First-principles data

With DFT-LDA, we obtain for MoTe8W3 in P-6m2 a volume of 27 Å³ per atom. With r²SCAN, we obtain for GeInKO6Si in C2 a volume of 13 Å³ per atom. With PET-OMat-S (machine-learned potential), we obtain for MoN in P63/mmc a volume of 10 Å³ per atom. Experimentally, MoN (P63mc) has a volume of 10.01 Å³/atom (diffraction). Calculations on anti-NiAs-type BRh with revTPSS yield a volume of 10 Å³ per atom. Calculations on Heusler AlPd2Zr in Fm-3m (+2% equibiaxial strain in (001)) with SCAN yield a volume of 17 Å³ per atom. With PET-OMAD-S+D3(BJ) (machine-learned potential), we obtain for Hg6MgSe5Te2 in R3m (-0.8% equibiaxial strain in (0001)) a volume of 29 Å³ per atom. With DFT-LDA, we obtain for Li2NaP in R3m a volume of 18 Å³ per atom. Calculations on Au3Ca6Pd2Sb in Immm with OFR2 yield a volume of 23 Å³ per atom. Calculations on O8SnSr4Ti in C2/m with GGA-PBEsol yield a volume of 14 Å³ per atom. Calculations on Mg2Cd3S5 in Imm2 with SevenNet-l3i5+D3(BJ) (machine-learned potential) yield a volume of 24 Å³ per atom. With HSE06+D3(BJ), we obtain for F2INbO4 in P1 a volume of 15 Å³ per atom. Calculations on AlCNb3 in Pm-3m with DFT-LDA yield a volume of 15 Å³ per atom.